Simulation summary

Compound  Space group  Case  lab value  Method  Result
SrBi2O6  P-31m  -  optical gap = 1.93 eV (diffuse reflectance)  HSE06 hybrid DFT  theoretical E_gap 2.80 eV
orthorhombic BaBe2(BO3)2  Fddd  -  -  r2SCAN meta-GGA  crystal density 3.78 g/cc; decomposition energy (negative if stable) -12 meV per atom; energy of cohesion 6.50 eV per atom
tetragonal Ba3LaIn4 intermetallic  P4/mmm  -  -  r2SCAN meta-GGA  net spin moment 0.00 μ_B/atom
tetragonal magnesium zinc telluride (MgZn4Te5)  I-4  -  -  QSGW with the vertex  bandgap Eg (QSGW + vertex) 3.00 eV; minimum direct band gap from QSGW with vertex corrections 3.00 eV
rhombohedral Ba2MgB6O12  R-3  -  -  HSE06 hybrid DFT  theoretical direct band gap 7.55 eV
rhombohedral scandium hafnium nitride (Sc2HfN2)  R-3m  -  -  r2SCAN meta-GGA  maximum local magnetic moment 0.15 μB; spontaneous magnetization 0.00 T; magnitude of the spin polarisation of the Fermi-level density of states 0.00 %; energy gain of the FM state over the most stable alternative spin configuration -25 meV per magnetic atom
tetragonal neodymium nickel arsenide (NdNi2As2)  I4/mmm  -  NdNi2As2 (P4/nmm): volume = 16.15 Å³/atom (diffraction)  r2SCAN meta-GGA  cell volume per atom 16.6 Å3/atom
orthorhombic yttrium aluminum oxide (YAlO3)  Pnma  -  -  a calculation of Ce³⁺'s light (PBEsol ΔSCF and a learned potential's force constants)  spectral width of each of the two Ce³⁺ luminescence bands at T = 300 K 310 meV
monoclinic In5As3Se3  Cm  -  -  r2SCAN+rVV10  bulk modulus B 40 GPa
ZrSnO4  P2/c  -  -  the study of doping limits (r2SCAN, against HSE06's band edges)  p-type pinning level E_pin − E_VBM 1.28 eV; n-type doping limit below the CBM 0.49 eV; minimum of the electron and hole doping limits 0.49 eV
hexagonal tantalum vanadium germanide (Ta2V3Ge)  P6_3/mmc  -  -  r2SCAN meta-GGA  cell volume per atom 14.9 Å3/atom
rhombohedral zirconium tin carbide (Zr5Sn2C3)  R-3m  (01-15) surface plane  -  GGA-PBEsol  surface energy σ 1.98 J/m²